Simulation summary

trigonal MnFe₂ [P-3m1, trigonal], (0001) surface, 9.7 Å slab by DFT (PBE) (remark: doubtful) => density of states within about 0.2 eV of the Fermi level 1.231 states/eV per atom, spin polarisation near the Fermi level -12.27 %, largest spin moment on one atom 2.719 μB
orthorhombic WGeSi [Cmcm, orthorhombic], (010) surface, 16.1 Å slab by DFT (PBEsol) => density of states within about 0.2 eV of the Fermi level 0.507 states/eV per atom
Bi, (11-20) thin film, ~9 Å thick, outermost Bi replaced by In by DFT (PBEsol) => density of states within about 0.2 eV of the Fermi level 0.695 states/eV per atom
ScRu, (110) thin film, ~9 Å thick, outermost Sc replaced by Al by DFT (PBEsol) => density of states within about 0.2 eV of the Fermi level 1.051 states/eV per atom
monoclinic TaMnSi₄ [C2/m, monoclinic] by DFT (PBEsol) => density of states within about 0.2 eV of the Fermi level 0.307 states/eV per atom, spin polarisation near the Fermi level 0.19 %, largest spin moment on one atom 1.010 μB
BeZrB, (11-20) thin film, thickness: approx. 8 Å, indexing: ordered cell, substitution: Ti for outermost Be by DFT-LDA => density of states within about 0.2 eV of the Fermi level 0.717 states/eV per atom
AlCu, (10-10) thin film, approx. thickness: 7 Å, orientation: {211} (parent cubic basis), substitution: Ni for outermost Cu by DFT (PBEsol) => density of states within about 0.2 eV of the Fermi level 0.354 states/eV per atom
marcasite FeTe2 [Pnnm], (010) surface, 12.3 Å film by DFT-LDA (remark: doubtful) => density of states within about 0.2 eV of the Fermi level 0.797 states/eV per atom
Pt2InAs [Pmn21], (100) surface, 7.4 Å film by r2SCAN+rVV10 => density of states within about 0.2 eV of the Fermi level 0.345 states/eV per atom
cubic Cr [Im-3m, cubic], (001) surface, 7.0 Å slab by vdW-DF2 (remark: doubtful) => density of states within about 0.2 eV of the Fermi level 0.665 states/eV per atom, spin polarisation near the Fermi level 34.84 %, largest spin moment on one atom 2.644 μB
bcc K, (111) surface, 7.6 Å slab by r2SCAN meta-GGA (remark: doubtful: the k-mesh, or the interpolation on it, may be too coarse) => density of states within about 0.2 eV of the Fermi level 0.843 states/eV per atom
Co, (111) thin film, slab thickness of about 8 Å by DFT-LDA => density of states within about 0.2 eV of the Fermi level 0.860 states/eV per atom, spin polarisation near the Fermi level -62.60 %, largest spin moment on one atom 1.729 μB
ordered TaAs₀.₅P₀.₅, (010) thin film, approximately 8 Å in thickness, {100}-oriented with respect to the parent tetragonal axes by rev-vdW-DF2 => density of states within about 0.2 eV of the Fermi level 0.632 states/eV per atom
TaNbC, (11-20) thin film, ~9 Å thick, outermost Ta replaced by Hf by r2SCAN meta-GGA => density of states within about 0.2 eV of the Fermi level 0.493 states/eV per atom
TaNbC2 [C2/m], (100) surface, 4.4 Å film by DFT (PBEsol) => density of states within about 0.2 eV of the Fermi level 0.332 states/eV per atom
hexagonal MoGe [P6/mmm, hexagonal], (10-10) surface, 15.6 Å slab by DFT (PBE) => density of states within about 0.2 eV of the Fermi level 0.643 states/eV per atom
GeO₂, (001) thin film, ~7 Å thick, outermost Ge replaced by W by WC => density of states within about 0.2 eV of the Fermi level 0.287 states/eV per atom
cubic TaC, (110) surface, 7.9 Å slab by DFT (PBEsol) => density of states within about 0.2 eV of the Fermi level 0.463 states/eV per atom
tetragonal ordered In₀.₂Ga₀.₈ [P4/nbm, tetragonal], (100) surface, 11.4 Å slab by DFT (PBE) => density of states within about 0.2 eV of the Fermi level 0.424 states/eV per atom
orthorhombic TaMo [Cmmm, orthorhombic], (100) surface, 6.5 Å slab by DFT (PBE) => density of states within about 0.2 eV of the Fermi level 1.774 states/eV per atom
TiSi, (100) thin film, slab thickness of about 7 Å by DFT (PBEsol) => density of states within about 0.2 eV of the Fermi level 0.695 states/eV per atom
NiTe, (10-10) thin film, ~10 Å thick, outermost Te replaced by Se by DFT (PBE) => density of states within about 0.2 eV of the Fermi level 0.689 states/eV per atom
tetragonal Fe₂ZrSi₂ [I4/mmm, tetragonal], (100) surface, 3.8 Å slab by DFT (PBEsol) (remark: doubtful) => density of states within about 0.2 eV of the Fermi level 1.297 states/eV per atom
orthorhombic AuCuSn₈ [C222, orthorhombic], (010) surface, 17.7 Å slab by DFT (PBE) => density of states within about 0.2 eV of the Fermi level 0.514 states/eV per atom
trigonal CoCu₃Sn₄ [P-3m1, trigonal], (10-10) surface, 7.0 Å slab by DFT (PBEsol) => density of states within about 0.2 eV of the Fermi level 0.704 states/eV per atom
rhombohedral Au₂In₃Sn [R3m, rhombohedral], (11-20) surface, 4.6 Å slab by DFT (PBE) => density of states within about 0.2 eV of the Fermi level 0.491 states/eV per atom
As [Cmce], sheet, 2 layers by PBE+D3(BJ) => density of states within about 0.2 eV of the Fermi level 0.038 states/eV per atom
monoclinic NbW₂S₆ [Cm, monoclinic], ultrathin sheet, 1L by DFT-LDA => density of states within about 0.2 eV of the Fermi level 0.343 states/eV per atom
NaCl-type HoBi by WC => density of states within about 0.2 eV of the Fermi level 8.930 states/eV per atom, mean Fermi velocity 0.336 10⁵ m/s, spin polarisation near the Fermi level -96.00 %, largest spin moment on one atom 3.626 μB [measured: ordered moment 10.3 μB (tetragonally distorted rock-salt, antiferromagnetic, single crystal, for Ho, single-crystal neutron diffraction refinement)]
Heusler MnCo₂Si [Fm-3m, cubic] by DFT (PBEsol) => density of states within about 0.2 eV of the Fermi level 0.300 states/eV per atom, mean Fermi velocity 5.189 10⁵ m/s, spin polarisation near the Fermi level 97.04 %, largest spin moment on one atom 2.932 μB [measured: ordered moment 3.6 μB (L21, for Mn)]
marcasite CrSb₂ by DFT (PBE) (remark: not the ground state) => density of states within about 0.2 eV of the Fermi level 0.477 states/eV per atom, spin polarisation near the Fermi level -6.70 %, largest spin moment on one atom 2.816 μB [measured: ordered moment 1.94 μB (marcasite, for Cr, neutron diffraction)]
rutile-type WO₂, (001) surface, 5.3 Å slab by DFT (PBEsol) => density of states within about 0.2 eV of the Fermi level 0.170 states/eV per atom